DFT results

When Cs2Rh2SeS3 (Cm, monoclinic) is calculated with LDA (remark: doubtful: it includes the strain energy of another functional's geometry), the E_mix (ref. CsRhSe2 and CsRhS2, both R-3m) is 8.418 meV per atom.

We ran BEEF-vdW on N substituting for B in α-MoB2 (P6/mmm) (1 in 16) and found that its DOS within ~0.4 eV of E_F is 0.450 states/eV per atom.

We ran PBEsol on the (001) intermetallic OsAl2 surface (I4/mmm, tetragonal) (16.6 Å thin film) and found that its WF is 3.3 eV.

When MnS6F2 (C2/m, monoclinic) is calculated with SOGGA (remark: not the ground state), the net magnetization is 0.6 μB per atom.

We ran LAK on neutral lithium on the iron site in lithium iron oxide (LiFeO3) (R-3, rhombohedral) (40 atoms per supercell) and found that its calculated widest DOS gap near the Fermi level E_F is 0.952 eV and its calculated energy separation between the highest filled and lowest empty states is 0.310 eV.

When the (100) facet of yttrium niobium silicide (YNbSi) (I4/mmm, tetragonal) (5.9 Å thin film) is calculated with HSE06, the WF is 3.6 eV.

When Cu2OCl2 (Fddd) is calculated with SCAN, the DOS within ~0.4 eV of E_F is 0.680 states/eV per atom.

When Ti substituting for La in La2Zr2O7 (Fd-3m) (1 in 8) is calculated with HSE06, the energy of substitution is 2.6 eV.

We ran rMS-RPBEl on a neutral Ga vacancy (site 1 of 2) in BaSrGa2Al2 (P4mm) (24-atom cell) and found that its DOS within ~0.4 eV of E_F is 0.451 states/eV per atom.

We ran HISS on the (100) facet of gold indium tin antimonide (Au4In2SnSb) (I4/mmm, tetragonal) (11.2 Å thin film) and found that its calculated bandgap is 0.0 eV.

We ran HISS on a film with its surfaces parallel to the (11-20) planes of lanthanum iridium arsenide (LaIrAs2) (around 10 Å in thickness, indices relative to the ordered structure's axes) and found that its DOS within ~0.2 eV of E_F is 0.248 states/eV per atom.

We ran LDA on a neutral Mg vacancy in Mg2In5Bi (Pbam) (32-atom cell, from the pure elements) (remark: doubtful: it includes the strain energy of another functional's geometry) and found that its defect formation enthalpy ΔH_f is 0.5 eV.

When PdRuF6 (R-3) is calculated with PBEsol (remark: without LO-TO splitting), the highest optical phonon frequency at Γ is 555 1/cm.

We ran HSEsol on the (100) surface of Ga3NP2 (I-4m2) (7.3 Å film) and found that its calculated lowest direct bandgap is 1.307 eV.

When silver substituting for gold (next to 2 Si) in barium gold silicide (Ba2Au3Si) (Pmm2, orthorhombic) (1/12 substitution) is calculated with SevenNet-l3i5 (machine-learned potential), the energy of substitution is 0.8 eV.

We ran HISS on the (11-20) O3-NaTiS2 surface (R-3m, rhombohedral) (6.9 Å thin film) (remark: doubtful) and found that its conduction band minimum below the vacuum level is 3.5 eV.

When intermetallic Y2Pd2Cu3 (C2/m, monoclinic) is calculated with PET-MAD-S 1.6 (machine-learned potential), the G_H is 31.64 GPa, the E_VRH is 85.38 GPa, the polycrystalline Poisson's ratio ν (Hill average) is 0.349, the aggregate compressional wave velocity V_P is 4.167 km s⁻¹, the speed of sound (shear waves, polycrystal) is 2.006 km s⁻¹ and the Debye characteristic temperature from elastic data is 258.4 K.

We ran r2SCAN+rVV10 on a neutral missing selenium atom (next to 3 Sc) in ScGeSbSe4 (R3m, rhombohedral) (28 atoms per supercell) and found that its mean outward NN displacement Δr around the defect is 0.013 Å and its largest displacement magnitude among host-lattice atoms is 0.293 Å.

We ran r2SCAN on Fe substituting for Pt (next to 3 Pt and 3 Te) in mitrofanovite Pt3Te4 (R-3m) (1 in 12) and found that its DOS within ~0.4 eV of E_F is 0.331 states/eV per atom, its spin polarisation in the vicinity of the Fermi level is -0.89 %, its total magnetic moment per cell is 2.953 Bohr magnetons and its highest spin moment of any atom is 3.143 Bohr magnetons.

We ran vdW-DF3-opt1 on gold substituting for silicon in beta-ZrSi (1/12 substitution) (remark: doubtful: it includes the strain energy of another functional's geometry) and found that its energy of substitution is 0.9 eV.

We ran HSE06 on Cu2ZnSiS4 (Pmn21, orthorhombic) and found that its calculated widest DOS gap near the Fermi level E_F is 2.644 eV and its calculated energy separation between the highest filled and lowest empty states is 2.644 eV. As measured, it has a band gap of 2.94 eV (orthorhombic, wurtzite-derived).

When a neutral missing selenium atom in NaHSe (Ama2, orthorhombic) (24 atoms per supercell) is calculated with r2SCAN, the mean outward NN displacement Δr around the defect is -1.555 Å and the largest displacement magnitude among host-lattice atoms is 1.556 Å.

We ran r2SCANh on hydrogen substituting for fluorine (4-fold site) in sodium scandium silver fluoride (Na2ScAgF6) (R3, rhombohedral) (1/24 substitution) and found that its calculated widest DOS gap near the Fermi level E_F is 4.485 eV and its calculated energy separation between the highest filled and lowest empty states is 4.485 eV.

When the (001) intermetallic TbNiAl2 surface (Cmcm, orthorhombic) (10.3 Å thin film) is calculated with PBEsol, the DOS within ~0.2 eV of E_F is 2.368 states/eV per atom, the spin polarisation in the vicinity of the Fermi level is -66.72 % and the highest spin moment of any atom is 5.909 Bohr magnetons.

When osmium aluminum boride (OsAl2B2) (P4/mbm, tetragonal) is calculated with PET-OMat-S (machine-learned potential), the volume is 11 Å³ per atom.

We ran PBEsol on gold aluminum phosphide (Au4AlP10) (R3m, rhombohedral) and found that its DOS within ~0.4 eV of E_F is 0.238 states/eV per atom.

We ran MACE-MPA-0 (machine-learned potential) on intermetallic AgPt3Cu2Al10 (Amm2, orthorhombic) and found that its volume is 15 Å³ per atom.

When the (010) intermetallic HfRh6Al5 surface (Cmmm, orthorhombic) (18.9 Å thin film) is calculated with SevenNet-0 (machine-learned potential), the specific surface energy is 1.6 J m-2.

We ran r2SCAN on the neutral silicon self-interstitial in Si5C (P2/m, monoclinic) (24-atom simulation cell, C-rich chemical potentials) and found that its defect formation enthalpy ΔH_f is 1.7 eV.

When Cu2Sb-type MnAlGe (P4/nmm, tetragonal) is calculated with LDA, the DOS within ~0.2 eV of E_F is 0.586 states/eV per atom, the spin polarisation in the vicinity of the Fermi level is -16.51 % and the highest spin moment of any atom is 2.161 Bohr magnetons. As measured, it has an ordered moment of 1.4 μB (powder, for Mn, neutron diffraction).

When copper substituting for nickel in nickel germanide (NiGe) (P4/nmm, tetragonal) (1/16 substitution) is calculated with r2SCAN+rVV10 (remark: doubtful: it includes the strain energy of another functional's geometry), the energy of substitution is 1.0 eV.

When a neutral missing chlorine atom (site 6 of 8) in W6PCl17 (Imm2, orthorhombic) (24 atoms per supercell) is calculated with PBEsol, the total magnetic moment per cell is 1 Bohr magnetons and the highest spin moment of any atom is 0.771 Bohr magnetons.